{"formula": "MgHg2S3", "sg": "P3m1, No. 156", "xc": "SevenNet-l3i5 (machine-learned potential)", "G_Hill [GPa]": 14.88, "VRH Young's modulus [GPa]": 40.48, "stiffness matrix element C11 [GPa]": 72.91, "stiffness matrix element C12 [GPa]": 39.51, "stiffness matrix element C13 [GPa]": 33.50, "stiffness matrix element C33 [GPa]": 75.22}
{"formula": "wurtzite GaAs", "sg": "P63mc", "xc": "DFT-PBEsol", "G_Hill [GPa]": 42.31, "VRH Young's modulus [GPa]": 105.5, "stiffness matrix element C11 [GPa]": 132.0, "stiffness matrix element C12 [GPa]": 45.45, "stiffness matrix element C13 [GPa]": 29.33, "measured": "GaAs (F-43m): Young's modulus 118 GPa; GaAs (zincblende, F-43m): shear modulus 48.8 GPa (isotropic polycrystal average)"}
{"formula": "Fe6PtNi", "sg": "P4/mmm, No. 123", "xc": "PET-OMat-S (machine-learned potential)", "remark": "doubtful: it relaxed to a cell whose proportions differ from the given one's by over 8%", "G_Hill [GPa]": 49.08, "VRH Young's modulus [GPa]": 131.4, "stiffness matrix element C11 [GPa]": 187.9, "stiffness matrix element C12 [GPa]": 84.93, "stiffness matrix element C13 [GPa]": 129.2, "stiffness matrix element C33 [GPa]": 159.5}
{"formula": "CsNaCl2", "sg": "Cmcm", "xc": "PET-MAD-S 1.6 (machine-learned potential)", "G_Hill [GPa]": 10.09, "VRH Young's modulus [GPa]": 25.90, "Hill-averaged Poisson ratio": 0.283, "longitudinal acoustic velocity (polycrystalline average) [km s⁻¹]": 3.298, "aggregate shear-wave velocity VS [km s⁻¹]": 1.814, "Debye temperature derived from elastic moduli [K]": 192.3}
{"formula": "face-centered cubic ruthenium metal", "xc": "GFN1-xTB (tight binding)", "G_Hill [GPa]": 151.5, "VRH Young's modulus [GPa]": 367.8, "E − E_hcp [meV atom⁻¹]": 23.86, "Hill-averaged Poisson ratio": 0.214, "longitudinal acoustic velocity (polycrystalline average) [km s⁻¹]": 5.904, "aggregate shear-wave velocity VS [km s⁻¹]": 3.560, "measured": "Ru (P63/mmc): shear modulus 172 GPa, Young's modulus 414 GPa (annealed); Ru (hcp, P63/mmc): Poisson's ratio 0.25, longitudinal speed of sound 6534 m/s, transverse speed of sound 3740 m/s, or 3.74 km/s"}
{"formula": "InAl2N3", "sg": "P3m1, No. 156", "case": "using the GaAl2N3 cell parameters", "xc": "DFT-PBEsol", "G_Hill [GPa]": 73.22, "VRH Young's modulus [GPa]": 201.4, "stiffness matrix element C11 [GPa]": 392.9, "stiffness matrix element C12 [GPa]": 204.3, "stiffness matrix element C13 [GPa]": 184.4}
{"formula": "BaPbZr2O6", "sg": "Pmm2", "xc": "DFT-PBEsol", "G_Hill [GPa]": 72.08, "VRH Young's modulus [GPa]": 185.4, "Hill-averaged Poisson ratio": 0.286, "longitudinal acoustic velocity (polycrystalline average) [km s⁻¹]": 5.830, "aggregate shear-wave velocity VS [km s⁻¹]": 3.191}
{"formula": "CrTi2HfN4", "sg": "P2/m, No. 10", "xc": "PET-OMat-S (machine-learned potential)", "G_Hill [GPa]": 137.1, "VRH Young's modulus [GPa]": 348.1}
{"formula": "In2PAs", "sg": "R3m", "xc": "DFT-PBE", "G_Hill [GPa]": 26.95, "VRH Young's modulus [GPa]": 69.22, "stiffness matrix element C11 [GPa]": 93.98, "stiffness matrix element C12 [GPa]": 37.20, "stiffness matrix element C13 [GPa]": 28.85, "stiffness matrix element C33 [GPa]": 103.6}
{"formula": "Ti5CN4", "sg": "C2/m", "xc": "MACE-MPA-0 (machine-learned potential)", "G_Hill [GPa]": 188.2, "VRH Young's modulus [GPa]": 456.6, "Hill-averaged Poisson ratio": 0.213, "longitudinal acoustic velocity (polycrystalline average) [km s⁻¹]": 9.862, "aggregate shear-wave velocity VS [km s⁻¹]": 5.957, "Debye temperature derived from elastic moduli [K]": 921.8, "measured": "Ti5CN4 (alloy, Fm-3m): Young's modulus 451 GPa (298 K, sound velocity), Poisson's ratio 0.212 (298 K, sound velocity)"}
{"formula": "ScZrPt4", "sg": "F-43m, No. 216", "xc": "PET-OMat-S (machine-learned potential)", "G_Hill [GPa]": 89.91, "VRH Young's modulus [GPa]": 233.3, "stiffness matrix element C11 [GPa]": 276.6, "stiffness matrix element C12 [GPa]": 149.8, "stiffness matrix element C44 [GPa]": 113.7}
{"formula": "ordered Ga0.5Al0.5Sb", "sg": "P-4m2, No. 115", "xc": "MACE-MPA-0 (machine-learned potential)", "G_Hill [GPa]": 25.76, "VRH Young's modulus [GPa]": 66.25, "stiffness matrix element C11 [GPa]": 93.04, "stiffness matrix element C12 [GPa]": 21.75, "stiffness matrix element C13 [GPa]": 40.37, "stiffness matrix element C33 [GPa]": 72.67}